{"compound": "monoclinic C16H10HgN4S4", "space_group": "C2, #5", "system": "P = 2 GPa", "method": "r²SCAN+D3(BJ)", "V/N [Å³ per atom]": 10.9, "measured": "C16H10HgN4S4 (C2) at ambient pressure: volume = 12.51 Å³/atom (105 K, diffraction)"}
{"compound": "rhombohedral Hg5SSeTe3", "space_group": "R3m, #160", "system": "+1.6% isotropic strain within the (0001) plane", "method": "hybrid DFT (HSE06)", "computed VBM–CBM gap [eV]": 0.00}
{"compound": "rhombohedral Rb4BeAsP", "space_group": "R3m, #160", "method": "PET-OMAD-S (machine-learned potential)", "frequency of the lowest Γ-point optical mode (negative values denote imaginary frequencies) [cm⁻¹]": 36.18}
{"compound": "Ni4Al", "space_group": "I4/m", "method": "PET-OMat-S (machine-learned potential)", "remark": "without LO-TO splitting", "highest-frequency Γ mode without LO–TO splitting [cm⁻¹]": 328}
{"compound": "orthorhombic TiNiSi", "space_group": "Pnma", "system": "-1% uniaxial strain along [100]", "method": "DFT-PBEsol", "V/N [Å³ per atom]": 12.7, "measured": "unstrained TiNiSi (Pnma): volume = 13.19 Å³/atom (diffraction)"}
{"compound": "orthorhombic Mg5Zn", "space_group": "Amm2, #38", "system": "+1% isotropic strain within the (100) plane", "method": "DFT-PBEsol", "density of states N(E) averaged over approximately EF ± 0.2 eV [states/eV per atom]": 0.352, "elastic strain energy [meV per atom]": 1.170, "average in-plane stress (tensile positive) [GPa]": 0.898}
{"compound": "triclinic C6H16O14", "space_group": "P-1, #2", "system": "-0.5% isotropic strain within the (001) plane", "method": "r²SCAN+D3(BJ)", "average electron effective mass [m0]": 0.67}
{"compound": "orthorhombic MnFe8Pt2Ni", "space_group": "Pmm2, #25", "method": "hybrid DFT (HSE06)", "computed VBM–CBM gap [eV]": 0.00}
{"compound": "Ta2Sn3S6Se4", "space_group": "P3m1", "system": "at 1 GPa", "method": "rev-vdW-DF2", "density of states N(E) averaged over approximately EF ± 0.4 eV [states/eV per atom]": 0.282}
{"compound": "hexagonal Sc3CoGa3Ge2", "space_group": "P-62m, #189", "system": "uniaxial [1-100] strain of -0.75%", "method": "DFT (r2SCAN)", "density of states N(E) averaged over approximately EF ± 0.2 eV [states/eV per atom]": 0.282, "elastic strain energy [meV per atom]": 0.493, "axial stress under uniaxial loading (tensile positive) [GPa]": -1.257}
{"compound": "triclinic SiGe3N4O2", "space_group": "P1, #1", "system": "under biaxial strain of +4.5% in the (001) plane, other dimensions fixed", "method": "DFT (r2SCAN)", "remark": "doubtful: two programs disagree under PBEsol", "elastic strain energy [meV per atom]": 44.51}
{"compound": "tetragonal Ag3CuIn4Te8", "space_group": "P-4, #81", "method": "B1WC", "computed VBM–CBM gap [eV]": 0.92}
{"compound": "orthorhombic Ru6Co6CuNi3", "space_group": "Fmm2, #42", "method": "DFT-PBEsol", "formation energy from the elements [eV per atom]": 0.15}
{"compound": "CuAu-type copper indium sulfide", "method": "hybrid DFT (HSE06)", "onset energy of strong light absorption (abs. coeff. 10/μm) [eV]": 2.889, "R at 589 nm [%]": 20.00, "optical constant n at 589 nm": 2.605, "optical constant k at λ = 589 nm": 0.166, "optical constant n at 193 nm": 2.422, "optical constant k at λ = 193 nm": 1.413, "measured": "CuInS2 (chalcopyrite, I-42d): refractive index = 2.6"}
{"compound": "Mg2Cd2S3Se", "space_group": "Cmm2", "method": "DFT-PBEsol", "formation energy from the elements [eV per atom]": -0.98}
{"compound": "orthorhombic Sn4SSeTe2", "space_group": "Cmmm, #65", "system": "P = 4 GPa", "method": "DFT (r2SCAN)", "length of lattice vector a [Å]": 8.535, "lattice constant b [Å]": 12.04, "c-axis length [Å]": 4.252, "theoretical density [g/cm^3]": 6.390, "avg. NN distance rNN [Å]": 2.982, "maximum first-shell Sn–neighbour separation r_max [Å]": 3.078}